Computed values

Crystal, Space group, Functional, G (polycrystalline average) [GPa], Polycrystalline elastic modulus E [GPa], Isotropic Poisson's ratio, Elastic stiffness c11 [GPa], Elastic stiffness c12 [GPa], Elastic stiffness c13 [GPa], experiment
rhombohedral AlPrO3, "R-3c, No. 167", r2SCANh, 127, 317, 0.249, 380, 144, 101, -
rock-salt TbN, -, optB86b-vdW, 127, 305, 0.200, 358, 75.3, 75.3, -
tellurantimony (Sb2Te3), -, rVV10, 20.3, 50.9, 0.255, 71.3, 18.6, 24.0, "shear modulus = 18 GPa (polycrystal, 300 K, resonant ultrasound), Young's modulus = 45 GPa (polycrystal, 300 K, resonant ultrasound)"
α-BeH2, "Ibam, No. 72", BLYP, 21.0, 45.8, 0.0903, 31.8, -2.7, 0.3, -
cubic PbF2, -, r2SCANh, 25.3, 68.6, 0.354, 115, 59.8, 59.8, "shear modulus = 22.97 GPa (fluorite, 300 K, Hill average of single-crystal elastic constants, ultrasonic pulse), Young's modulus = 60.6 GPa (β), Poisson's ratio = 0.33 (β), C11 = 88.8 GPa (fluorite, single crystal), C12 = 47.2 GPa (fluorite, single crystal)"
1T-TiSe2, -, r2SCAN+rVV10, 25.2, 61.6, 0.222, 120, 27.0, 12.8, "C11 = 120 GPa, C12 = 42 GPa"
spinel-type K2HgC4N4, -, PBE+D3, 2.49, 7.11, 0.426, 21.1, 13.4, 13.4, -
CoPt3, Pm-3m, GGA-PBEsol, 108, 285, 0.322, 370, 214, 214, "C11 = 297 GPa (L12 ordered (Cu3Au type), single crystal, 300 K, inelastic neutron scattering)"
monoclinic MnB4, "P21/c, No. 14", HSE06+D3, 292, 664, 0.136, 611, 84.7, 121, -
cassiterite (SnO2), -, r2SCANh, 103, 266, 0.297, 267, 184, 160, "shear modulus = 101.8 GPa (rutile), Young's modulus = 236 GPa (298 K), Poisson's ratio = 0.29 (single crystal, Voigt-Reuss-Hill average of ultrasonic elastic constants), C11 = 261.7 GPa (single crystal), C12 = 177.2 GPa (cassiterite (rutile structure), 298 K), C13 = 155.5 GPa (cassiterite (rutile structure), 298 K)"
chalcopyrite ZnGeAs2, I-42d, PBE0, 44.0, 109, 0.240, 111, 48.5, 50.3, -
layered CoLiO2, "R-3m, No. 166", r2SCAN+D4, 105, 261, 0.240, 406, 110, 70.3, "shear modulus = 80 GPa (pulse-echo ultrasound), Young's modulus = 191 GPa (nanoindentation), Poisson's ratio = 0.24 (pulse-echo ultrasound)"